Computed values

formula	space group	system	method	remark	result	observed
tetragonal CdSn4Se5	#87	-	PET-OMAD-S (machine-learned potential)	-	V/N 25.5 Å3/atom	-
orthorhombic GeS2	#43	+3% [001]/[010] shear strain	rVV10	-	calculated smallest valence-to-conduction band gap at the same k-point 2.425 eV	-
orthorhombic Al3Pd6Nb2Ta	#65	-	PET-OMAD-S (machine-learned potential)	-	S-wave velocity of the polycrystalline material 2.579 km s⁻¹; Θ_D (elastic) 350.4 K	-
orthorhombic GaNb	#63	-1.5% (010) biaxial strain, out-of-plane dimension fixed	HSE06	without LO-TO splitting	maximum zone-center phonon frequency (no LO-TO splitting) 322 cm⁻¹	-
cubic Rb3TeF	#221	-	PBEsol	-	calculated smallest valence-to-conduction band gap at the same k-point 2.155 eV	-
tetragonal Ag2MgGeS4	#121	-	r2SCAN	-	total (electronic + ionic) dielectric constant 8.2	-
orthorhombic InTeS	#63	-	TM	-	density of states N(E) averaged over approximately E_F ± 0.2 eV 0.220 states/eV per atom	-
orthorhombic SiS2	-	-	LDA	doubtful: it relaxed to a cell whose proportions differ from the given one's by over 8%	E_form -0.74 eV atom⁻¹	formation enthalpy -250.6 kJ/mol (298 K)
monoclinic OsRb2O2F4	#12	-	HISS	-	calculated bandgap 4.19 eV	-
3R-WS2	#160	at p = 1.5 GPa	GFN1-xTB (tight binding)	-	V/N 16.5 Å3/atom	WS2 (R3m) at ambient pressure: volume 17.74 Å³/atom (diffraction)
ScIn3Te6	R3	-	LDA	-	calculated bandgap 0.00 eV	-
orthorhombic HfS2	#62	-	HSE06	-	lowest ω_opt(Γ) (< 0 if imaginary) 43.41 cm⁻¹	-
orthorhombic AuTa	#59	-	PBEsol	-	E_form -0.13 eV atom⁻¹	-
monoclinic PbTi10Si	#12	-	SevenNet-0 (machine-learned potential)	doubtful: it relaxed to a cell whose proportions differ from the given one's by over 8%	V/N 17.2 Å3/atom	-
monoclinic MoVSb4	#8	-	r2SCAN	-	calculated bandgap 0.00 eV	-
cubic GaCuPdIr	#216	-	HSE06	-	C44 107.8 GPa; Poisson's ratio ν_H in the Hill approximation 0.334; longitudinal wave velocity of the polycrystalline aggregate 4.836 km s⁻¹; S-wave velocity of the polycrystalline material 2.417 km s⁻¹; Θ_D (elastic) 339.1 K	-
orthorhombic BN	#42	+6.75% [001]/[100] shear strain	B3LYP	-	calculated bandgap 5.08 eV	unstrained BN (hexagonal, P63/mmc): band gap 5.8 eV (298 K)
Cu	-	(110) biaxial strain, ε = +0.5%	PBEsol	-	electron-phonon resistivity at 300 K 1.7 uOhm cm	unstrained Cu (Fm-3m): resistivity 1.69 μΩ cm (293 K, pure)
orthorhombic Al2Ru	#70	under uniaxial strain of +1.5% in the [010] direction, other dimensions fixed	GW (G0W0@HSE06)	-	calculated smallest valence-to-conduction band gap at the same k-point 1.664 eV	-
tetragonal SnLa4Se2S	#139	-	rev-vdW-DF2	-	V/N 29.5 Å3/atom	-
orthorhombic PdTl2O2	#36	-	r2SCAN	-	V/N 20.0 Å3/atom	-
orthorhombic GeTiO4	#47	-	PET-MAD-S 1.6 (machine-learned potential)	-	V/N 9.9 Å3/atom	-
Al2SiTe	I-42d	+1.5% shear strain between [001] and [100]	PBEsol	without LO-TO splitting	maximum zone-center phonon frequency (no LO-TO splitting) 464 cm⁻¹	-
trigonal Pt3Se4Te2	#156	uniaxial strain ∥ [11-20]: +0.8%	r2SCAN+D3(BJ)	-	lowest ω_opt(Γ) (< 0 if imaginary) 30.53 cm⁻¹	-
tetragonal PtCa2H4	#139	-	LAK	-	CBM effective mass 0.22 m_0	-
hexagonal TaGe2	#180	+1.5% [0001]/[1-100] shear strain	vdW-DF-C09	-	density of states N(E) averaged over approximately E_F ± 0.2 eV 0.367 states/eV per atom; strain-induced change in total energy 1.216 meV atom⁻¹; shear component of the stress tensor 1.595 GPa	-
tetragonal HfCs2Cl4Br2	#139	-	DD-RSH-CAM	-	calculated bandgap 6.71 eV	-
trigonal W4S5Se3	#156	at p = 1 GPa	rVV10	-	V/N 19.2 Å3/atom	-
Ag2SnSTeSe	Cc	-	HISS	-	hole eff. mass (directional harmonic avg.) 1.126 m_0; mixing energy relative to Ag2SnSSe2 and Ag2SnSTe2 in the Cmc21 structure 2.139 meV atom⁻¹	-
hexagonal MoAs	#187	-	optB86b-vdW	-	density of states N(E) averaged over approximately E_F ± 0.2 eV 0.465 states/eV per atom; ⟨v_F⟩ 5.358 10⁵ m/s; isotropically averaged Drude plasma energy 4.907 eV; unscreened plasma energy in the basal plane 4.644 eV; intraband plasma frequency ω_p (E ∥ c) 5.395 eV; orientationally averaged ρλ figure of merit 12.53 10⁻¹⁶ Ω m²	-
rhombohedral GaAl2Lu2N5	#166	uniaxial strain ∥ [1-100]: -3.6%	PBEsol	-	strain-induced change in total energy 13.90 meV atom⁻¹; σ (uniaxial, tension positive) -12.29 GPa	-
rhombohedral Pb5S2Se2Te	#160	uniaxial strain ∥ [0001]: -1%	PBEsol	without LO-TO splitting	maximum zone-center phonon frequency (no LO-TO splitting) 218 cm⁻¹	-